HgAsP (Pna2₁) was studied in r²SCANh, of the electrons alone, at long wavelengths, where its birefringence equals 0.020 and its RI equals 3.416.
Within DFT (PBEsol), MnBe₃ (Pm3̄m) is found to have a highest magnetic moment on any atom of 0.97 Bohr magnetons, a μ_0M_s of 0.31 T, an absolute DOS spin polarization at E_F of 46 % and an E(lowest non-FM order) − E(FM) of 7 meV per magnetic atom.
Within r2SCAN meta-GGA, TaW3O9F3 (R3m) (no spin) is found to have a ΔH_f of -2.66 eV per atom.
Within r2SCAN meta-GGA, the (113) surface of V2Ru4ZnSn (P4/mmm) is found to have a surface energy per unit area of 2.46 J m⁻².
Cs₂HfO₃ (Cmcm) was studied in r2SCAN meta-GGA, where its crystallographic density D_x equals 6.33 g/cm^3, its formation energy with respect to competing phases equals -71 meV per atom and its atomisation energy per atom equals 5.40 eV per atom.
Within r²SCAN+rVV10, ZnPdO3 (R3c) is found to have a total magnetic moment per atom of 0.00 μ_B/atom.
Within HSE06 hybrid DFT, ScAl(BO₃)₂ (R3̄) (temperature: 300) is found to have a BTE-predicted c-direction phonon thermal conductivity κ_ph at 300 K in HSE06 of 18.94 W/mK.
Within strained cells' stresses (r²SCAN), LaY₃Rh₃PtSbTe₃ (Amm2) (temperature: 600, bands: hse06, carriers: holes, doping: 19) is found to have a longitudinal elastic constant supplied to AMSET of 156 GPa.
Within HSE06 hybrid DFT, Cs₂CuP (Cmcm) is found to have a calculated smallest direct band-gap energy E_g,dir of 1.83 eV and a calculated band gap with SOC of 1.63 eV.
Within HSE06 hybrid DFT, palladium diselenide (C2/c) is found to have a calculated smallest direct band-gap energy E_g,dir of 0.75 eV.
BiScSe₃ (P2₁/m) was studied in r²SCAN+rVV10, where its crystallographic density D_x equals 5.95 g/cm^3, its formation energy with respect to competing phases equals 35 meV per atom and its atomisation energy per atom equals 4.15 eV per atom.
The (100) facet of RbNb₃Se₃ (P2₁/m) was studied in r2SCAN meta-GGA, where its surface energy per unit area equals 0.20 J m⁻².
magnesium molybdate (P2₁/m) was studied in r²SCAN+U, where its volume equals 13.2 Å^3/atom. Measurements on MgMoO4 (C2/m) find a volume of 13.23 Å³/atom (293 K, diffraction).
Within r²SCAN+rVV10, Ti₃Ru₂RhSiP₂ (Amm2) is found to have a total magnetic moment per atom of 0.00 μ_B/atom.
The (111) facet of Sc₂CoNi (Fm3̄m) was studied in r²SCAN+rVV10, where its electron work function equals 3.42 eV.
KLaCu₂B₂Se₆ (P3̄) was studied in HSE06 hybrid DFT (remark: without LO-TO splitting), where its maximum zone-center phonon frequency (no LO-TO splitting) equals 741 1/cm.
The (110) facet of ReOs₂Al₃Ge₂ (P4/mmm) was studied in r2SCAN meta-GGA, where its electron work function equals 4.75 eV.
Within r2SCAN meta-GGA, TaNb₅InSb (P4mm) is found to have a shear modulus of elasticity of 63 GPa and an elastic modulus of 168 GPa.
The (100) facet of Mg₂Ni₃O₈ (C2/m) (NM calculation) was studied in r²SCAN+U, where its ionisation energy equals 8.54 eV.
The (10-12) surface of Ti2VMo2C4 (P-3m1) was studied in DFT (PBEsol), where its electron work function equals 3.86 eV.
A15 Nb₃Ga was studied in DFT (PBEsol), where its volume equals 16.8 Å^3/atom. Measurements on it find a volume of 17.21 Å³/atom (diffraction).
Ti4SiC3 (R-3m) was studied in r2SCAN meta-GGA, where its shear modulus of elasticity equals 138 GPa and its elastic modulus equals 337 GPa.
Within r²SCAN, by a search for non-collinear orders, VSe (P63/mmc) is found to have a net moment μ_net with unconstrained spin directions of 0.00 μB per formula unit.
lithium aluminum selenide (P4̄m2) (temperature: 300) was studied in r²SCAN+rVV10, where its c-axis lattice thermal conductivity at 300 K from the Boltzmann transport equation with r2SCAN equals 9.33 W/mK.
The (211) facet of CuPd₃O₄ (Pnnm) was studied in r²SCAN+rVV10, where its ionisation energy equals 5.32 eV.
Within Meep, on PBEsol, Zr10Al9C16 (P63/mmc) (gap: HSE06, wavelength: 248, period: 100, width: 30, height: 150) is found to have an extinction ratio of the wire grid at 248 nm of 45.7 dB and a TM transmittance of the wire-grid polarizer at 248 nm of 39 %.
Within r²SCAN+rVV10, BaSrTi2O6 (R3m) is found to have a calculated energy gap of 2.52 eV. Measurements on Ba0.5Sr0.5TiO3 (alloy, Pm-3m) find an optical gap of 3.96 eV (film).
Cs₂AgAl₃Te₆ (C2/c) was studied in HSE06 hybrid DFT, where its calculated smallest direct band-gap energy E_g,dir equals 2.54 eV.
Within r²SCANh, MgSnVO₃F₃ (P2₁) is found to have a volume of 11.3 Å^3/atom.
Within r2SCAN meta-GGA, Zr₈N₇ (P4/mmm) is found to have a total magnetic moment per atom of 0.00 μ_B/atom.
NH₄Na₂Tl₃Be₂InAlF₁₄ (P1) (gap: G0W0) was studied in the Bethe-Salpeter equation (on r²SCAN's bands), where its Bethe-Salpeter binding energy E_b of the first singlet exciton equals 1.152 eV, its energy offset ΔE of the lowest optically bright exciton from the lowest singlet state equals 0.000 meV, its energy of the first non-dark singlet exciton relative to the lowest singlet equals 0.000 meV, its total oscillator strength of the lowest bright exciton equals 1.61 per nm³, its polarization-maximized oscillator strength of the lowest bright excitonic transition equals 4.8 per nm³ and its ΔE_ST equals 1589.2 meV.
The (001) facet of Ge₂As₂S₇ (P1̄) was studied in r2SCAN meta-GGA, where its surface energy per unit area equals 0.02 J m⁻².